DFT results

SrAgP in P-6m2 (lattice fixed to that of SrPdP) was studied in rSCAN, where its average DOS within approximately ±0.2 eV of the Fermi level equals 0.290 states/eV per atom and its ⟨v_F⟩ equals 3.958 10⁵ m/s.

Within GGA-PBEsol, Ca3Ag2Ga in Cmmm is found to have a B_0 of 43 GPa.

NiGa2Se4 in I-42m was studied in HSE, where its largest local magnetic moment (spin contribution) equals 1.527 μ_B.

Within LDA, Kr in Pm-3n is found to have a volume per atom of 40.2 Å³/atom.

Within HSE, Na2PbSb2 in Ibam is found to have a calculated band gap E_g of 0.00 eV.

As measured, BaCO3 (Pnma) has a volume of 15.19 Å³/atom (diffraction). Within LDA, BaCO3 in R32 is found to have a volume per atom of 15.9 Å³/atom.

When unstrained MnFe2Si (L2_1, Fm-3m) is measured, the saturation moment per atom is 0.583 μB. Within WC, MnFe2Si in Fm-3m (-0.8% (110) biaxial strain) is found to have a total magnetic moment per atom of 0.75 Bohr magnetons per atom.

Within r²SCAN, Mn2VO4 in C2/m (remark: not the ground state) is found to have a polycrystalline shear wave velocity of 2.878 km s⁻¹ and a Debye temperature from elastic constants of 423.0 K.

Within PET-OMat-S (machine-learned potential), LaCuGe2 in R-3m is found to have a heat of formation of -0.50 eV/atom.

MgCaRh2Ge2 in P4mm was studied in GGA-PBEsol, where its calculated band gap E_g equals 0.00 eV.

Within r²SCAN, HfZr2C3 in P3m1 (+1.6% biaxial strain in the (0001) plane) is found to have a volume per atom of 16.5 Å³/atom.

Within r²SCAN, Ti4IrAg in P4/mmm (under 4 GPa pressure) is found to have a lattice constant a of 2.996 angstrom, a lattice parameter c of 10.61 angstrom, a density of 8.569 g/cm^3, a mean distance to the closest neighbouring atom of 2.728 angstrom, a smallest first-neighbour distance of titanium of 2.661 angstrom and a maximum first-shell Ti–neighbour separation r_max of 3.384 angstrom.

Within r²SCAN, CaPdNiP2 in I-4m2 is found to have a lattice constant a of 4.024 angstrom, a lattice parameter c of 9.531 angstrom, a density of 5.749 g/cm^3, a mean distance to the closest neighbouring atom of 2.453 angstrom, a smallest first-neighbour distance of phosphorus of 2.227 angstrom and a maximum first-shell P–neighbour separation r_max of 2.379 angstrom.

Within mBEEF, ZrTiNbN3 in P312 is found to have a heat of formation of -1.31 eV/atom.

La3Y3Bi3Te2Se in Cm (under 2 GPa pressure) was studied in GGA-PBEsol, where its lowest optical-branch frequency at the BZ center (negative for an imaginary mode) equals 47.22 1/cm.

V3PdCu in I4mm was studied in r²SCAN, where its phonon resistivity ρ_ph perpendicular to c at T = 300 K equals 32.43 μΩ-cm, its 300 K lattice-scattering resistivity along c equals 68.33 μΩ-cm, its λ_e-ph equals 0.461 and its electron mean free path at 300 K equals 3.912 nm.

As measured, NaSbTe2 (alloy, Fm-3m) has a band gap of 0.47 eV. Within GGA-PBEsol, NaSbTe2 in R-3m is found to have a calculated lowest direct band-gap energy E_dir of 1.041 eV.

YRuCu in Imma (+2% (001) biaxial strain) was studied in r²SCAN, where its average DOS within approximately ±0.2 eV of the Fermi level equals 0.653 states/eV per atom, its E(ε) − E(0) equals 7.471 meV per atom and its average of the two in-plane principal stresses (tension taken as positive) equals 3.320 GPa.

Within LDA, TaW3C2N2 in P3m1 (remark: doubtful: it includes the strain energy of another functional's geometry) is found to have a heat of formation of -0.61 eV/atom.

Within HSE, Tl2BaPtO4 in I-4m2 is found to have a lowest optical-branch frequency at the BZ center (negative for an imaginary mode) of -101.0 1/cm.

Within PBEsol+D3, Ba3CdO4 in Cmmm (on the lattice of Ba3SrO4) is found to have a calculated lowest direct band-gap energy E_dir of 1.484 eV.

Within HSE, ScAgCr2O8 in I-4m2 (at 2.5 GPa) is found to have a ΔV/V_0 of -2.424 %.

Co2PtPdSi2 in P4mm (+1.5% uniaxial strain along [110]) was studied in r²SCAN, where its lowest optical-branch frequency at the BZ center (negative for an imaginary mode) equals 88.94 1/cm.

Within GGA-PBEsol, Mg2AuRh in P4/mmm is found to have an elastic stiffness coefficient c33 of 128.1 GPa, an elastic stiffness coefficient c44 of 79.62 GPa, a Drude plasma energy ħω_p averaged over directions of 4.848 eV, a bare in-plane plasma frequency ω_p,ab of 4.614 eV, an intraband plasma energy for polarisation parallel to the c axis of 5.285 eV and a ρ × λ (directional average) of 17.21 10⁻¹⁶ Ω m².

Li2Ga2S3Se in C2 (applied [001]–[010] shear of +2.25%) was studied in r²SCAN, where its lowest optical-branch frequency at the BZ center (negative for an imaginary mode) equals 99.22 1/cm, its average electronic part of the relative permittivity equals 4.771 and its long-wavelength refractive index n_∞ averaged over polarisation directions equals 2.184.

Within PBEsol+DMFT, VN2F4 in P-1 is found to have a largest persistent d-electron local moment in the paramagnet of 1.954 μ_B, a maximum instantaneous local moment of a d shell of 2.162 μ_B and a QP mass enhancement of 1.010.

Mg5SSe3Te in R3m was studied in GGA-PBEsol, where its volume per atom equals 26.7 Å³/atom.

Within HISS, MnFeB2 in Imm2 is found to have a calculated band gap E_g of 0.00 eV.

TaBiO5 in C2/c was studied in GGA-PBEsol, where its heat of formation equals -1.68 eV/atom.

Within r²SCAN, Sc2MoGa3 in R-3m is found to have a density of 6.243 g/cm^3, a mean distance to the closest neighbouring atom of 2.773 angstrom, a lattice constant a of 5.308 angstrom, a lattice parameter c of 12.92 angstrom and a mean separation ⟨d⟩ between gallium and its 6 closest neighbors of 2.650 angstrom.

Experiment gives YNbO4 (C2/c) a volume of 12.36 Å³/atom (diffraction). yttrium niobate in P2/c was studied in GGA-PBEsol, where its volume per atom equals 12.0 Å³/atom.

In3GaAlAs2Sb3 in Cm was studied in GGA-PBEsol, where its volume per atom equals 29.5 Å³/atom.